Calculated properties

Crystal & Space group & Case & Functional & Remark & Result & observed \\
\hline
LaSi$_{3}$Zr & P6$_{3}$/mmc, #194 & on the lattice of LaTaSi3 & DFT (PBEsol) & - & phonon contribution to the basal-plane electrical resistivity at 300 K 23.33 μΩ-cm; c-axis electron-phonon resistivity at 300 K 24.37 μΩ-cm; λ$_{e}$-ph 0.215; electron mean free path λ (300 K) 12.96 nm & - \\
Hf2Ta2Al3 & P6/mmm & - & DFT (PBEsol) & - & C33 242.5 GPa; C44 62.14 GPa; Poisson's ratio (Hill) 0.261; longitudinal acoustic velocity (polycrystalline average) 4.898 km s⁻¹; S-wave velocity of the polycrystalline material 2.787 km s⁻¹; Θ$_{D}$ (elastic) 356.2 K & - \\
Ag$_{2}$MgSnTe$_{4}$ & I$\bar{4}$, #82 & +2.4% uniaxial strain along [100] & DFT (PBEsol) & without LO-TO splitting & highest-frequency Γ mode without LO–TO splitting 248 1/cm & - \\
TiPt2Se6 & P-3m1 & at 4 GPa & r2SCAN+D3(BJ) & - & volumetric strain -8.090 % & - \\
omeiite (OsAs2) & Pnnm & - & DFT (LDA) & doubtful: it includes the strain energy of another functional's geometry & E$_{form}$ -0.2 eV per atom & - \\
Ge$_{2}$Pb$_{3}$Se$_{2}$Te$_{3}$ & R3m, #160 & - & BLYP & doubtful & hole eff. mass (directional harmonic avg.) 0.199 m_0 & - \\
Ga$_{2}$MgZr & P4/mmm, #123 & - & MACE-MPA-0 (machine-learned potential) & - & volume 18 Å3/atom & - \\
GePb$_{3}$Si$_{6}$ & R3m, #160 & - & rev-vdW-DF2 & - & E$_{form}$ 0.4 eV per atom & - \\
CNNbZr & R3m, #160 & - & hybrid DFT (HSE06) & without LO-TO splitting & highest-frequency Γ mode without LO–TO splitting 637 1/cm & - \\
Mn$_{3}$Si$_{4}$ & I4/mmm, #139 & - & hybrid DFT (HSE06) & without LO-TO splitting & highest-frequency Γ mode without LO–TO splitting 526 1/cm & - \\
HfTiVN3 & P3m1 & -1.6% biaxial strain in the (0001) plane & DFT (PBEsol) & - & lowest optical phonon frequency at Γ (imaginary shown as negative) 144.2 1/cm & - \\
CdK$_{2}$STe$_{3}$Th & Pm, #6 & - & PET-MAD-S 1.6+D3(BJ) (machine-learned potential) & doubtful: the cell and its end members may not have kept one structure & mixing enthalpy with respect to P2/m K$_{2}$CdThTe$_{4}$ and P2/m K$_{2}$CdThS$_{4}$ 16.02 meV per atom & - \\
CdCu$_{2}$SeSiTe$_{3}$ & Cm, #8 & -1% uniaxial strain along [100] & HISS & - & lowest optical phonon frequency at Γ (imaginary shown as negative) 49.66 1/cm & - \\
In$_{3}$P$_{2}$Sb & I$\bar{4}$m2, #119 & - & DFT (PBEsol) & doubtful: the k-mesh, or the interpolation on it, may be too coarse & lowest optical phonon frequency at Γ (imaginary shown as negative) 38.96 1/cm & - \\
AlLa$_{3}$ & Pm$\bar{3}$m, #221 & - & DFT (PBEsol) & - & bulk elastic modulus 43 GPa & - \\
InS$_{3}$Sb & R3c, #161 & - & DFT (PBEsol) & - & C44 8.60 GPa & - \\
epsilon-InSe & P-6m2 & - & rev-vdW-DF2 & - & lowest optical phonon frequency at Γ (imaginary shown as negative) 13.67 1/cm; mean phonon thermal conductivity κ$_{ph}$ at a temperature of 300 K 6.373 W m⁻¹ K⁻¹; phonon thermal conductivity perpendicular to the c-axis at 300 K 8.926 W m⁻¹ K⁻¹; average lattice thermal conductivity of the isotopically pure crystal at 300 K 6.487 W m⁻¹ K⁻¹ & InSe (R3m): thermal conductivity 0.76 W/(m K) (along c, 295 K, time-domain thermoreflectance); InSe (γ, R3m): thermal conductivity 10.42 W/(m K) (in the basal plane) \\
rock-salt tin selenide & - & -4.5% uniaxial strain along [111] & DFT (LDA) & - & lowest optical phonon frequency at Γ (imaginary shown as negative) 38.00 1/cm & - \\
Ca$_{2}$CuNRh & P4/mmm, #123 & - & PET-OMat-S (machine-learned potential) & - & lowest optical phonon frequency at Γ (imaginary shown as negative) 45.10 1/cm & - \\
Al$_{7}$Zn$_{2}$ & P$\bar{3}$1m, #162 & - & MS2 & doubtful & DOS within ~0.2 eV of E$_{F}$ 0.350 states/eV per atom & - \\
ordered GaP$_{0.6}$Sb$_{0.4}$ & R3m, #160 & - & DFT (PBEsol) & - & E$_{form}$ -0.2 eV per atom & - \\
AsB$_{3}$N$_{2}$ & C222, #21 & - & GW (G₀W₀@r2SCAN) & - & calculated band-gap energy 1.8 eV & - \\
zirconium(IV) nitride (Zr$_{3}$N$_{4}$) & R$\bar{3}$m, #166 & +1.6% biaxial strain in the (0001) plane & DFT (r2SCAN) & - & lattice strain Δd/d$_{0}$ of the (0001) planes -1.471 % & - \\
BaSr2Ga & P4mm & - & DFT (PBEsol) & - & volume 41 Å3/atom & - \\